rev-vdW-DF2 predicts that 3R-TaS2 (space group R3m) (-1% biaxial strain in the (0001) plane) has a cell volume per atom of 18.8 Å3/atom. Measurements on unstrained TaS2 (Fmm2) find a volume of 35.06 Å³/atom (diffraction).
LDA+U predicts that tetragonal Zn2SiO4 (space group #121) (+1% [001] uniaxial strain, lateral dimensions fixed) has an E(ε) − E(0) of 0.302 meV per atom and an axial stress under uniaxial loading (tensile positive) of 1.509 GPa.
r2SCAN gives trigonal ordered Sr0.5Ca0.5PtGa (space group #164) (constrained to the SrYPt2Ga2 lattice) a ρλ along the c-axis of 42.66 10⁻¹⁶ Ω m².
AM05 predicts that cubic GaCo (space group #198) has a net spin moment of 0.00 μB/atom.
PBEsol predicts that rhombohedral LaC3O6H3 (space group #160) has a min. optical phonon freq. at Γ (imag. as negative) of 109.3 1/cm, an average electronic part of the relative permittivity of 3.126, a mean long-wavelength refractive index of 1.768 and a linear birefringence (e-ray index minus o-ray index) of -0.018.
LDA gives hexagonal ordered Ge0.25Si0.75 (space group #187) ((0001) plane strained biaxially by -3%) an E(ε) − E(0) of 26.85 meV per atom and an average in-plane normal stress (+ tensile, − compressive) of -7.363 GPa.
r2SCAN+D3(BJ) gives GaPSe4 (space group P-42c) (remark: without LO-TO splitting) a highest phonon wavenumber at q = 0 (without LO–TO splitting) of 446 1/cm.
r2SCAN+SOC gives hexagonal PtSrP (space group #187) a density of states within about 0.2 eV of the Fermi energy of 0.450 states/eV per atom and a ⟨v_F⟩ of 6.141 10⁵ m/s.